Computed values

With r²SCAN, we obtain for CeNi2Ga2 (I4/mmm) (remark: doubtful) a maximum site-projected spin moment of 0.840 μ_B.
With GGA-PBE, we obtain for In8N5P3 (P3m1) a formation energy from the elements of 0.11 eV per atom.
Calculations on KLiNb2O6 (C2) (biaxial ε_∥ = +2.4%, (001) plane) with HSE06@PBE yield a calculated electronic band gap of 5.31 eV.
Calculations on Sb3In2 (P-3m1) with GGA-PBE yield a volumetric mass density of 6.418 g/cm³, an average distance from each atom to its closest neighbor of 3.094 Å, a lattice parameter a of 4.505 Å, a unit-cell parameter c of 8.757 Å and a mean first-shell distance at the Sb site of 3.500 Å.
Calculations on B2 TiCo with GGA-PBE yield a density of states within about 0.2 eV of the Fermi energy of 0.956 states/eV per atom, an average v_F of 3.367 10⁵ m/s, a maximum site-projected spin moment of 0.908 μ_B, a direction-averaged Drude plasma frequency of 4.991 eV and a ρ × λ (directional average) of 7.820 10⁻¹⁶ Ω m².
When TaSi2 (P6222) is measured, the formation enthalpy is -119.3 kJ/mol (298 K). With GGA-PBEsol, we obtain for C40 tantalum disilicide a formation energy from the elements of -0.58 eV per atom.
Calculations on 4H-silver with PBE+D3(BJ) yield a density of states within about 0.2 eV of the Fermi energy of 0.277 states/eV per atom and an average v_F of 13.60 10⁵ m/s.
Calculations on Y2Sc2GaN5 (C2/m) with PET-OMAD-S (machine-learned potential) (remark: without LO-TO splitting) yield a maximum zone-center phonon frequency (no LO-TO splitting) of 638 cm^-1.
With GGA-PBEsol, we obtain for Pt2Ni2SiGe3 (Pm) (biaxial ε_∥ = +3%, (010) plane) an average volume per atom of 14.7 Å³/atom.
Calculations on Ge5SiN8 (Pm) (uniaxial strain ∥ [010]: -1%) with GGA-PBEsol yield a calculated direct band gap of 2.514 eV.
With PBE0@PBE, we obtain for YGaAl4N6 (Cm) (biaxial ε_∥ = -0.5%, (001) plane) a calculated electronic band gap of 4.69 eV.
With GFN1-xTB (tight binding), we obtain for Ga2AlP3 (Imm2) an average volume per atom of 22.1 Å³/atom.
With MACE-MPA-0 (machine-learned potential), we obtain for LaRh3B (Pm-3m) (+0.75% uniaxial strain along [001]) (remark: without LO-TO splitting) a maximum zone-center phonon frequency (no LO-TO splitting) of 419 cm^-1.
With MACE-MPA-0 (machine-learned potential), we obtain for CdZnO2 (P3m1) an average volume per atom of 14.6 Å³/atom.
Calculations on Hg2PbP2 (P-4m2) (at a pressure of 6 GPa) with GGA-PBE yield a density of states within about 0.2 eV of the Fermi energy of 0.444 states/eV per atom.
Calculations on PtNiGeSi (Pmn21) with MACE-MPA-0 (machine-learned potential) yield an average volume per atom of 14.5 Å³/atom.
In the lab, MgZnO2 (alloy, P63mc) shows a band gap of 4.5 eV (film). With HSEsol, we obtain for MgZnO2 (P3m1) a calculated electronic band gap of 3.41 eV.
Calculations on In2AlGaO6 (R3) (+2% (0001) biaxial strain, out-of-plane dimension fixed) with HSE06@PBE yield a calculated electronic band gap of 3.43 eV.
When AgAlO2 (P63/mmc) is measured, the volume is 11.09 Å³/atom (diffraction). With PET-OMAD-S (machine-learned potential), we obtain for 2H-silver aluminate an average volume per atom of 11.0 Å³/atom.
Calculations on BaSrMnWO6 (F-43m) with PBE+U yield a maximum site-projected spin moment of 4.436 μ_B.
With PET-MAD-S 1.6 (machine-learned potential), we obtain for Ta4CN2 (I4/mmm) an average volume per atom of 12.0 Å³/atom.
With vdW-DF-cx, we obtain for IrMnCoSi (F-43m) a calculated electronic band gap of 0.00 eV.
Calculations on PbSi3C2Ge2 (P3m1) with GGA-PBE yield a density of states within about 0.2 eV of the Fermi energy of 0.181 states/eV per atom.
With r²SCAN, we obtain for Sr2Ti2Bi2OF2 (I4/mmm) a calculated electronic band gap of 0.00 eV.